Within r2SCAN+rVV10, BP [R3m] is found to have a calculated least direct gap of 3.13 eV. Experiment gives BP (F-43m) a smallest direct gap of 4.25 eV (film, photo- and electroreflectance).

Within r2SCAN, Ti4BCS2 [P-3m1] is found to have a volume of 12.9 Å³ per atom.

Within r2SCAN+U, Cs3Cu5O4 (cesium copper oxide) [P21/c] is found to have a bulk modulus of 23 GPa.

Within r2SCAN, Sr6Mg23Zn [Fm-3m] is found to have a shear modulus of 19 GPa and a Young's modulus of 47 GPa.

Sc4Ir8GaAl2Sn [P4/mmm] was studied in PBEsol, where its shear modulus equals 97 GPa and its Young's modulus equals 253 GPa.

Y2AgGe3 [P-6m2] was studied in r2SCAN, where its calculated band gap equals 0.00 eV.

Within r2SCAN, Ru2Si (ruthenium silicide) [Pnma] (spin-orbit: if heavy) is found to have a phonon-limited resistivity at 300 K along the best direction in r2SCAN, with any correction for spin-orbit coupling of 26.26 μΩ cm, a ratio of the highest to the lowest resistivity by direction in r2SCAN, with any correction for spin-orbit coupling of 2.19, a phonon-limited resistivity at 77 K by Ziman's formula in r2SCAN, with any correction for spin-orbit coupling of 5.24 μΩ cm, a rise of the phonon-limited resistivity with temperature at 300 K in r2SCAN, with any correction for spin-orbit coupling of 0.376 % per K, a Drude lifetime of the electrons at 300 K in r2SCAN, with any correction for spin-orbit coupling of 9.4 fs and a plasma energy in r2SCAN, with any correction for spin-orbit coupling of 3.64 eV.

Within r2SCAN, Sc6IrO12 (scandium iridium oxide) [R-3] is found to have a volume of 11.3 Å³ per atom.

VW2B6 (vanadium tungsten boride) [R-3m] was studied in r2SCAN, where its net magnetic moment equals 0.00 μB per atom.

Within r2SCAN, Cu2Hg2AsI3 [P-4m2] is found to have a formation energy of -0.15 eV per atom.

Within PBEsol, the (10-12) surface of Sc4ZrP5 [P63/mmc] is found to have a work function of 4.08 eV.

Within r2SCAN, Hf14Zr2C9 [R-3m] is found to have a net magnetic moment of 0.00 μB per atom.

Sr3AgHClF3 [Imm2] was studied in HSE06, where its complexity factor of the holes in HSE06 equals 3.2, its hole mass in HSE06, in the lightest direction equals 0.40 mₑ, its assured complexity factor of the holes in HSE06 equals 3.2 and its assured density-of-states mass of the holes in HSE06 equals 1.31 mₑ.

Na2ThAs2 [P-3m1] was studied in HSE06 with spin-orbit coupling where it matters, at 300 K, where its density-of-states mass of the holes in HSE06 equals 1.12 mₑ.

Within r2SCAN+U, Cr2SnO6 (chromium tin oxide) [P42/mnm] is found to have a shear modulus of 106 GPa and a Young's modulus of 275 GPa.

Within r2SCAN, GaAlN2 [R3m] is found to have a volume of 10.9 Å³ per atom.

intermetallic Sr2Pb [C2/m] was studied in r2SCAN, where its formation energy equals -0.68 eV per atom.

Within r2SCAN with the coupling to phonons, intermetallic NbAl5 [P-62c] (spin-orbit: if heavy) is found to have a Sommerfeld coefficient γ in r2SCAN, with any correction for spin-orbit coupling of 23.26 mJ/(mol K²).

Within rev-vdW-DF2, Hg3S2O7 [C2/c] is found to have a volume of 17.4 Å³ per atom.

HfSeS2 [P21/m] was studied in HSE06+D3, where its volume equals 20.8 Å³ per atom.

Within r2SCAN, Sc3S4 [I4/mmm] is found to have a net magnetic moment of 0.00 μB per atom.

BeV4Se8 (beryllium vanadium selenide) [F-43m] (transition: Curie) was studied in HSE06 fit to orders, Monte Carlo, where its Curie temperature by the fit to orders in HSE06 equals 230 K.

Within r2SCAN, the (151) surface of CoNiPt [Cmcm] is found to have a surface energy of 2.06 J/m².

Within r2SCAN, the (01-12) surface of AcPaO4 [R-3m] is found to have a surface energy of 0.74 J/m².

Ta3NbC4 [Cmmm] was studied in r2SCAN, where its bulk modulus equals 333 GPa.

Within HSE06, ReOs2GaGe4 (rhenium osmium gallium germanide) [P-4n2] is found to have a calculated band gap of 1.50 eV.

Within strained cells' stresses (r2SCAN), chalcopyrite ZnSiSb2 (temperature: 600, bands: hse06, carriers: holes, doping: 19) is found to have a longitudinal modulus, as AMSET was given it of 104 GPa.

Within r2SCAN+rVV10, MgS [F-43m] is found to have a Debye mean of the sound speeds of 3.48 km/s, a highest sound speed in any direction of 7.04 km/s, a lowest sound speed in any direction of 2.29 km/s, an acoustic impedance of a polycrystal of 13.6 MRayl and a least lattice thermal conductivity at 300 K by Cahill's model of 0.79 W/(m K).

AlS (aluminum sulfide) [R-3m] (temperature: 300) was studied in r2SCAN+rVV10, where its lattice thermal conductivity in its best direction at 300 K by the Boltzmann equation in r2SCAN equals 43.85 W/(m K), its mean lattice thermal conductivity with one isotope of each element at 300 K by the Boltzmann equation in r2SCAN equals 30.66 W/(m K), its share of the heat-carrying phonons' scattering that is by four-phonon collisions at 300 K by the Boltzmann equation in r2SCAN equals 9.2 %, its free path beyond which half of the heat is carried at 300 K by the Boltzmann equation in r2SCAN equals 88.4 nm, its lattice thermal conductivity along a at 300 K by the Boltzmann equation in r2SCAN equals 43.85 W/(m K) and its lattice thermal conductivity along b at 300 K by the Boltzmann equation in r2SCAN equals 43.85 W/(m K).

Within r2SCAN, a (210)-oriented surface of MgZrSb (magnesium zirconium antimonide) [Pnma] is found to have a work function of 3.87 eV.

intermetallic Nb9AuIn [I4mm] was studied in r2SCAN, where its bulk modulus equals 161 GPa.

GaTeI [Pmn21] was studied in HSE06+D3, where its calculated least direct gap equals 2.63 eV, its density equals 5.42 g/cm³ and its energy above competing phases equals -36 meV/atom. Measurements on GaTeI (phase not stated) find a density of 4.75 g/cm³.